DFT results

PbS in No. 131 by r²SCAN => volume 32.5 Å³ per atom [measured: PbS (Fm-3m): volume = 25.91 Å³/atom (150 K, diffraction)]
antifluorite Li2Te, uniaxial strain ∥ [111]: +1.2% by GGA-PBEsol => volume 22.5 Å³ per atom [measured: unstrained Li2Te (Fm-3m): volume = 22.93 Å³/atom (diffraction)]
PtCu3 in No. 221, P = 1.5 GPa by GGA-PBEsol => volume 12.3 Å³ per atom
ordered Ge0.25Si0.75 in No. 115 by GFN1-xTB (tight binding) => volume 22.6 Å³ per atom
layered LiRhO2, uniaxial strain ∥ [11-20]: +1.6% by PW91 => volume 9.8 Å³ per atom
zinc-blende AlP in F-43m, -1% uniaxial strain along [111] by LAK => volume 20.6 Å³ per atom
löllingite-type RuAs2, +1% isotropic strain within the (001) plane by PET-MAD-S 1.6 (machine-learned potential) => volume 17.2 Å³ per atom [measured: unstrained RuAs2 (Pnnm): volume = 16.61 Å³/atom (diffraction)]
blue gold (AuIn2), uniaxial strain ∥ [001]: -1% by r²SCAN => volume 23.7 Å³ per atom [measured: unstrained AuIn2 (Fm-3m): volume = 22.91 Å³/atom (diffraction)]
HfPd2In in No. 225 by PET-OMAD-S (machine-learned potential) => volume 17.2 Å³ per atom
In2BAsSb2 in No. 119 by r²SCAN => volume 26.9 Å³ per atom
AlTiC2 in R-3m by GGA-PBE => volume 10.0 Å³ per atom
antifluorite Na2Se by GGA-PBEsol => volume 26.0 Å³ per atom [measured: volume = 26.31 Å³/atom (diffraction)]
hexagonal La2O2S by vdW-DF-cx => volume 19.5 Å³ per atom [measured: volume = 19.70 Å³/atom (diffraction)]
YNi2B2C in No. 139 by GGA-PBEsol => volume 10.6 Å³ per atom
rock-salt SnAs in Fm-3m by GGA-PBEsol => volume 23.3 Å³ per atom
Nb by r²SCAN => volume 18.0 Å³ per atom [measured: volume = 18.07 Å³/atom (diffraction)]
B1 CaS by GGA-PBEsol => volume 22.3 Å³ per atom [measured: volume = 23.03 Å³/atom (diffraction)]
rock-salt ZrN, +2.4% isotropic strain within the (001) plane by PET-OMAD-S (machine-learned potential) => volume 12.2 Å³ per atom [measured: unstrained ZrN (Fm-3m): volume = 11.99 Å³/atom (diffraction)]
ordered Ga0.5Al0.5P0.5Sb0.5 in No. 25, uniaxial strain ∥ [010]: -3.6% by PET-OMat-S (machine-learned potential) => volume 24.7 Å³ per atom
LaIrSi3 in No. 107 by GGA-PBE => volume 18.4 Å³ per atom [measured: volume = 18.04 Å³/atom (diffraction)]
merenskyite (PdTe2), uniaxial strain ∥ [11-20]: -3% by WC => volume 24.3 Å³ per atom [measured: unstrained PdTe2 (P-3m1): volume = 23.90 Å³/atom (113 K, diffraction)]
LaZn in No. 221, -0.5% isotropic strain within the (110) plane by GGA-PBEsol => volume 24.9 Å³ per atom [measured: unstrained LaZn (Pm-3m): volume = 26.37 Å³/atom (diffraction)]
rock-salt CsF by GGA-PBEsol => volume 26.4 Å³ per atom [measured: volume = 27.11 Å³/atom (diffraction)]
CaC2-I in I4/mmm, +1.5% uniaxial strain along [110] by PET-OMAD-S (machine-learned potential) => volume 15.6 Å³ per atom [measured: unstrained CaC2 (P-1): volume = 16.32 Å³/atom (diffraction)]